{"compound": "Cs4Sb2Br3Cl9", "space_group": "R3m", "method": "HSEsol", "formation energy [eV atom⁻¹]": -1.42}
{"compound": "beta-zirconium(II) iodide", "method": "r2SCAN+D3", "ρ_calc [g/cm³]": 5.93, "ΔE vs. competing phases [meV/atom]": -51}
{"compound": "Li3BiF6", "space_group": "P-1", "system": "gap: HSE06, wavelength: 589, thickness: 500", "method": "an independent-particle absorption spectrum (r2SCAN, shifted to HSE06's gap)", "Abbe number Vd": 53.0}
{"compound": "LiHgIr2Te4", "space_group": "P-3m1", "method": "r²SCAN", "magnetic moment per atom [Bohr magnetons per atom]": 0.00}
{"compound": "Mn2SiO4", "space_group": "Pnma", "method": "r2SCAN+U", "computed band gap Eg [eV]": 2.80}
{"compound": "AuInP2", "space_group": "C2221", "method": "r2SCAN+rVV10", "volume per atom [A^3/atom]": 27.9}
{"compound": "KThTa2N5", "space_group": "P4/mmm", "method": "HSE06 with spin-orbit coupling", "minimum direct gap minus fundamental gap from HSE06 with spin-orbit coupling [eV]": 0.32, "SOC-induced band gap narrowing (HSE06) [eV]": 0.02}
{"compound": "KSbKr2F6", "space_group": "Fm-3m", "method": "r²SCAN", "formation energy [eV atom⁻¹]": -2.21}
{"compound": "BaOs2B2", "space_group": "I4/mmm", "method": "GGA-PBE", "computed band gap Eg [eV]": 0.00}
{"compound": "V2BP", "space_group": "P63/mmc", "method": "r²SCAN", "shear modulus [GPa]": 140, "Young's modulus E [GPa]": 344}
{"compound": "AgNiF3", "space_group": "R-3", "method": "r2SCAN+U", "ρ_calc [g/cm³]": 5.52}
{"compound": "hexagonal cesium trichlorovanadate(II)", "method": "HSE", "largest atomic magnetic moment [μ_B]": 2.45, "saturation magnetisation μ_0M_s [T]": 0.00, "experiment": "ordered moment = 1.97 μB (for V, neutron diffraction)"}
{"compound": "Ba3Sn2O7", "space_group": "I4/mmm", "method": "HSEsol", "volume per atom [A^3/atom]": 14.9}
{"compound": "BaPdHg2", "space_group": "Cmcm", "method": "r²SCAN", "volume per atom [A^3/atom]": 26.0}
{"compound": "Cs2VBr6", "space_group": "I4/mmm", "system": "double counting: following, kelvin: 600", "method": "PBEsol+DMFT at 600 K, paramagnetic", "largest long-lived local moment along one axis in paramagnetic DMFT [μ_B]": 1.1}
{"compound": "Li6TeS2", "space_group": "P-62m", "method": "HSEsol", "magnetic moment per atom [Bohr magnetons per atom]": 0.00}
{"compound": "yttrium orthoscandate (YScO3)", "space_group": "Pnma", "method": "r²SCAN", "computed band gap Eg [eV]": 5.06, "experiment": "YScO3 (phase not stated): band gap = 5.8 eV (film, co-sputtered on Ge)"}
{"compound": "Mn2PdPt", "space_group": "I4/mmm", "method": "r²SCAN", "largest atomic magnetic moment [μ_B]": 4.08, "saturation magnetisation μ_0M_s [T]": 0.00, "unsigned degree of spin polarisation at EF [%]": 0.0, "min(E_non-FM) − EFM [meV per magnetic atom]": -163, "experiment": "Mn2PdPt (L1_0 (CuAu-I type), Pt/Pd disordered, P4/mmm): ordered moment = 4.093 μB (for Mn, 296 K, neutron powder diffraction)"}
{"compound": "Nb2Co2In", "space_group": "P4/mbm", "method": "r²SCAN", "magnetic moment per atom [Bohr magnetons per atom]": 0.00}
{"compound": "Li2Ba(O2)2", "space_group": "I-42d", "method": "r²SCAN", "volume per atom [A^3/atom]": 13.5}
{"compound": "ferrous tungstate (FeWO4)", "space_group": "P-1", "method": "r2SCAN+U", "largest atomic magnetic moment [μ_B]": 3.44, "saturation magnetisation μ_0M_s [T]": 0.62, "min(E_non-FM) − EFM [meV per magnetic atom]": 2, "experiment": "FeWO4 (P2/c): ordered moment = 4.75 μB (for Fe, at 30 K, by neutron diffraction, on a powder)"}
{"compound": "LuCo4B4", "space_group": "P42/nmc", "system": "no spin", "method": "r²SCAN", "volume per atom [A^3/atom]": 9.3}
{"compound": "Co4Fe5Ge3O16", "space_group": "C2", "method": "HSE", "largest atomic magnetic moment [μ_B]": 3.77, "saturation magnetisation μ_0M_s [T]": 0.95, "min(E_non-FM) − EFM [meV per magnetic atom]": -56}
{"compound": "Mn3AsSe2", "space_group": "Immm", "method": "r²SCAN", "formation energy [eV atom⁻¹]": -0.67}
{"compound": "MgZrF6", "space_group": "Fm-3m", "method": "r²SCAN", "shear modulus [GPa]": 39, "Young's modulus E [GPa]": 102}
{"compound": "Rb2NiVCl6", "space_group": "Fm-3m", "method": "r2SCAN+rVV10", "largest atomic magnetic moment [μ_B]": 2.52, "saturation magnetisation μ_0M_s [T]": 0.25, "min(E_non-FM) − EFM [meV per magnetic atom]": 15}
{"compound": "KCuAsO4", "space_group": "I-4", "method": "HSE", "computed minimum direct band gap [eV]": 3.67, "ρ_calc [g/cm³]": 3.70}
{"compound": "Na2SrCdSb2", "space_group": "Pmc21", "method": "r²SCAN", "formation energy [eV atom⁻¹]": -0.78}
{"compound": "ReOs", "space_group": "Pmma", "system": "no spin", "method": "r²SCAN", "ρ_calc [g/cm³]": 21.82, "cohesive energy [eV atom⁻¹]": 7.93, "D(EF) [per eV per atom]": 0.65}
{"compound": "SrAu3Ge", "space_group": "P4/nmm", "method": "r²SCAN", "ρ_calc [g/cm³]": 11.27, "ΔE vs. competing phases [meV/atom]": -26, "cohesive energy [eV atom⁻¹]": 3.74, "D(EF) [per eV per atom]": 0.43}
{"compound": "TiNbO4", "space_group": "Cmmm", "method": "r²SCAN", "largest atomic magnetic moment [μ_B]": 0.28, "saturation magnetisation μ_0M_s [T]": 0.14, "unsigned degree of spin polarisation at EF [%]": 70, "min(E_non-FM) − EFM [meV per magnetic atom]": 10}
{"compound": "PbCoCl4", "space_group": "I-42d", "method": "r2SCAN+U", "magnetic moment per atom [Bohr magnetons per atom]": 0.00}